- orthorhombic beryllium silicon nitride: PBE0 calculated smallest valence-to-conduction band separation at the same k-point 7.42 eV
- empressite (AgTe): hybrid DFT (HSE06) calculated smallest valence-to-conduction band separation at the same k-point 0.83 eV; vs experiment: band gap = 0.73 eV (orthorhombic)
- gallium antimonide (GaSb), cell and ions relaxed in r2SCAN+rVV10: r²SCANh calculated smallest valence-to-conduction band separation at the same k-point 0.95 eV; vs experiment: band gap = 0.81 eV (zincblende, 4 K)
- olivine-type cadmium orthogermanate [Pnma], geometry optimized with r2SCAN: an optimally tuned hybrid with spin-orbit coupling calculated smallest valence-to-conduction band separation at the same k-point 3.61 eV